First-principles data

Crystal; Symmetry; System; Functional; Remark; Total magnetic moment per atom [Bohr magnetons per atom]; measured
rubidium manganese vanadium oxide Rb3Mn2VO6; P-1, No. 2; -; r2SCAN; -; 0.00; -
palladium manganese oxide Pd6MnO8; Fm-3m, No. 225; -; SCAN; -; 0.19; -
calcium ferrite; Pnma, No. 62; -; r2SCAN; -; 0.00; -
GdIn; Pm-3m; on the lattice of CaIn; PBEsol+SOC; -; 3.57; -
barium titanium zirconium oxide BaTi2ZrO6; R32, No. 155; P = 6 GPa; PBEsol; -; 0.15; -
manganese difluoride; P4_2/mnm, No. 136; in the unit cell of NiF2; r2SCAN; -; 0.00; -
Ca2Cr2GeO7; P-42_1m, No. 113; -; PBE+U; -; 0.50; -
chromium tantalum selenide CrTaSe4; -; isolated sheet, uniaxial strain εxx = +1.6%, x ∥ shortest lattice vector; PBE; -; 0.44; -
TiRhCoAl; Pmmm; -; LDA; -; 0.00; -
Fe2PtPd; Pmmm; -; LDA; -; 1.54; -
Fe4STe3; Amm2, No. 38; -; PBE+D3(BJ); -; 0.91; -
cesium iron nickel oxide Cs6FeNiO5; Cm, No. 8; -; PBE+U; -; 0.15; -
Sr2TiRuO6; P4/mmm; -; LDA; -; 0.00; -
MnCoAsCl; P3m1, No. 156; P = 4 GPa; PBE; -; 0.63; -
ZrCrN2; P4/mmm; on the lattice of ZrTiN2; PBE; -; 0.72; -
Cr5Te8; P-3m1; -2% biaxial strain in the (0001) plane; PBE; -; 1.10; unstrained CrTe1.6 (alloy, C2/m): saturation moment per atom = 0.9231 μB (saturation magnetization)
MoVS2Se2; P-6m2, No. 187; -; r2SCAN; -; 0.15; -
face-centered cubic cobalt; -; ferromagnetic configuration; TPSS; -; 1.73; Co (fcc, Fm-3m): saturation moment per atom = 1.7 μB (bulk phase value)
chromium niobium selenide CrNbSe4; Cmmm, No. 65; in the unit cell of CrNbS4; PBEsol; -; 0.32; -
vanadium tin sulfide VSn3S8; P2/m, No. 10; [010] axis strained uniaxially by -0.8%; PBE+D3(BJ); -; 0.06; -
H4FeMnO4; P2/m; -; rVV10; not the ground state; 0.90; -
cobalt iron silicide Co3FeSi4; R3, No. 146; -; PBE; -; 0.11; -
MgNiO2; Fd-3m; on the lattice of FeNiO2; PW91; -; 0.50; -
gadolinium mononitride; Fm-3m, No. 225; -; r2SCAN+D3(BJ); -; 3.50; saturation moment per atom = 3.3 μB (0 K)
NiFe2; Fm-3m; -; revPBE; -; 2.14; -
VFeP2S6; C2, No. 5; -; r2SCAN; -; 0.10; -
cobalt nickel fluoride CoNiF4; Cmmm, No. 65; -; PBEsol+U; -; 0.17; -
cubic potassium hexafluoromanganate; -; -; PBEsol; -; 0.33; -
Fe-Co compound Fe2Co; I4/mmm, No. 139; -; PBEsol; "not the ground state; doubtful"; 1.53; -
BiVN2F2; Cmmm, No. 65; under +6.75% shear between [001] and [100]; revTPSS; -; 0.20; -
vanadium diselenide; P-3m1, No. 164; biaxially strained by +2.25% in the (0001) plane; LDA (VWN); -; 0.00; -
dimanganese antimonide; P4/nmm, No. 129; under +4.5% shear between [001] and [110]; LDA; not the ground state; 1.55; unstrained Mn2Sb (Cu2Sb (C38) type, P4/nmm): saturation moment per atom = 0.624 μB (extrapolated to 0 K, magnetization)